DFT results

When WV2 (Fd-3m) (using the TaV2 cell parameters) is calculated with vdW-DF-cx, the average DOS within approximately ±0.2 eV of the Fermi level is 0.578 states/eV per atom. We ran MACE-MPA-0 (machine-learned potential) on W3Pt (Pm-3m) and found that its volume per atom is 15.7 Å3/atom. We ran DFT-PBEsol on HfPtSi (Pnma) and found that its volume per atom is 15.8 Å3/atom. When it is measured, the volume is 15.91 Å³/atom (diffraction). When In4NP2Sb (P-4m2) is calculated with DFT (r2SCAN), the volume per atom is 24.7 Å3/atom. We ran DFT-PBEsol on MoP (P-6m2) and found that its formation energy is -0.77 eV per atom. We ran DFT (r2SCAN) on antifluorite Li2Se (Fm-3m) and found that its volume per atom is 18.1 Å3/atom. Experimentally, Li2Se (Fm-3m) has a volume of 18.05 Å³/atom (diffraction). We ran optB88-vdW on La2ZnSiO6 (P4/mmm) and found that its electron effective mass m* is 0.63 m_e. When In2GaAlN4 (P3m1) is calculated with HSE06@PBE, the calculated energy gap is 1.35 eV. When AlSb (aluminum antimonide) (at a pressure of 3 GPa) is calculated with DFT (r2SCAN), the volume per atom is 28.0 Å3/atom. In the lab, AlSb (F-43m) at ambient pressure shows a volume of 28.86 Å³/atom (diffraction). We ran hybrid DFT (HSE06) on a free-standing 2D crystal of W2S3Se (using the Re2S3Se cell parameters) (remark: doubtful) and found that its ionization potential is 6.03 eV. When Zn3As2 (P42/nmc) is calculated with DFT (r2SCAN), the calculated lowest direct bandgap is 0.227 eV. Experiment gives Zn3As2 (I41/acd) a band gap of 1.0 eV. When Hf3V2N5 (Immm) (using the Ti3V2N5 cell parameters) is calculated with DFT (r2SCAN), the average DOS within approximately ±0.2 eV of the Fermi level is 0.604 states/eV per atom. When PbGe2C (P3m1) (ε_biax = -3% in the (0001) plane) is calculated with rev-vdW-DF2, the average DOS within approximately ±0.2 eV of the Fermi level is 0.429 states/eV per atom, the avg. Fermi velocity vF is 5.836 10⁵ m/s and the average in-plane normal stress (+ tensile, − compressive) is -7.250 GPa. When Sn2Ge3S2Te3 (Cm) (-2.4% uniaxial strain along [010]) is calculated with DFT (r2SCAN), the volume per atom is 27.1 Å3/atom. When LiAgGa2S4 (I-42m) (ε_biax = +2.4% in the (001) plane) is calculated with DFT-PBE, the calculated lowest direct bandgap is 1.374 eV. When Hf3TiN4 (Pm-3m) is calculated with DFT-PBEsol, the lattice constant a is 4.436 Å, the mass per unit volume is 12.16 g/cm^3 and the average nearest-neighbor distance ⟨dNN⟩ is 2.218 Å. We ran PBE+D3(BJ) on Mg7PbSe6Te2 (Amm2) (-1.2% strain applied along the [001] axis) and found that its strain energy is 0.347 meV atom⁻¹ and its axial stress under uniaxial loading (tensile positive) is -0.195 GPa. When Ba3Al2Si2 (Immm) is calculated with rVV10, the average DOS within approximately ±0.2 eV of the Fermi level is 0.522 states/eV per atom. When ZnO (zinc oxide) (+2% axial strain along [0001] at fixed cross-section) is calculated with PBE0@PBE, the calculated lowest direct bandgap is 3.084 eV. As measured, unstrained ZnO (P63mc) has a band gap of 3.37 eV (powder, 10 K, photoluminescence). When NbW3O8 (Cmmm) is calculated with DFT-PBEsol, the volume per atom is 11.2 Å3/atom. We ran PBE+D3(BJ) on a sheet of SnBiSbTe4 and found that its ionization potential is 4.87 eV. When InAl3P2As2 (Pm) is calculated with GFN1-xTB (tight binding), the volume per atom is 22.6 Å3/atom. When gamma′-AlNi3 (using the MnNi3 cell parameters) is calculated with DFT-PBE, the magnetic moment is 0.14 μ_B/atom. Experimentally, unstrained AlNi3 (Pm-3m) has a saturation moment per atom of 0.0563 μB (magnetization measurement). We ran DFT (LDA) on Ge2SiN4 (Pm) (+2% strain applied along the [010] axis) and found that its electron effective mass m* is 0.34 m_e.